Simulation summary

[r²SCAN+U+rVV10] Ca2CuO2Br2 (space group P4/mnc): net magnetic moment μ = 0.00 μB per atom
[r²SCAN] HgY8La2N10 (space group I4/mmm, #139): net magnetic moment μ = 0.00 μB per atom
[r²SCAN+rVV10] KSbO2 (space group C2/c, #15): net magnetic moment μ = 0.00 μB per atom
[r²SCAN] Pd2Li3H3 (space group I4/mmm, #139): net magnetic moment μ = 0.00 μB per atom
[r²SCAN] Nb2TaB4 (space group Immm, #71): net magnetic moment μ = 0.00 μB per atom
[r²SCAN] B2 FeV: net magnetic moment μ = 0.41 μB per atom; vs observed: net moment 0.41 μB/atom (roughly)
[r²SCAN] Zr6Ca2SrN9 (space group C2/m, #12): net magnetic moment μ = 0.00 μB per atom
[r²SCAN+rVV10] Hf12HgTl2Pb4B6Bi3 (space group Pmm2, #25): net magnetic moment μ = 0.00 μB per atom
[r²SCAN] KV6Si8O24 (space group C2/m) (remark: the magnetic order is undecided): net magnetic moment μ = 0.08 μB per atom
[HSE] VTa2O6 (space group I41/amd, #141) (remark: the magnetic order is undecided): net magnetic moment μ = 0.31 μB per atom
[r²SCAN+rVV10] CaSrGe (space group Pnma, #62): net magnetic moment μ = 0.00 μB per atom
[r²SCAN+rVV10] Ba4CsGe3 (space group I4/mcm, #140) (remark: the magnetic order is undecided): net magnetic moment μ = 0.04 μB per atom